DFT results

formula & space group & method & volume [Å³ per atom] & measured \\
\hline
Fr2ScAgCl6 & Fm-3m & r²SCANh & 29.1 & - \\
orthorhombic Zn$_3$CaPS$_2$Cl & Immm & PBEsol & 18.5 & - \\
Co3Cu2Al2 & R3m & MACE-MPA-0 (machine-learned potential) & 12.5 & - \\
orthorhombic PbSnSi$_6$C$_4$Ge$_4$ & Amm2 & r2SCAN & 16.8 & - \\
orthorhombic Cu$_9$Ag & Cmmm & SevenNet-0 (machine-learned potential) & 12.4 & - \\
orthorhombic CuScSrSSe$_2$ & Cmcm & PBEsol & 20.8 & - \\
rhombohedral BiSnAu & R3 & PBEsol & 26.3 & - \\
KAgC2 & P4/mmm & HSE06 & 24.7 & - \\
full-Heusler HfNi2Sn & Fm-3m & r²SCAN+rVV10 & 14.9 & volume 15.19 Å³/atom (diffraction) \\
monoclinic HfSSe & Cm & HSE06+D3 & 24.3 & - \\
cubic AgNb & Pm-3m & r2SCAN & 17.8 & - \\
monoclinic ordered GaP$_{0.5}$Sb$_{0.5}$ & C2/m & MACE-MPA-0 (machine-learned potential) & 20.3 & - \\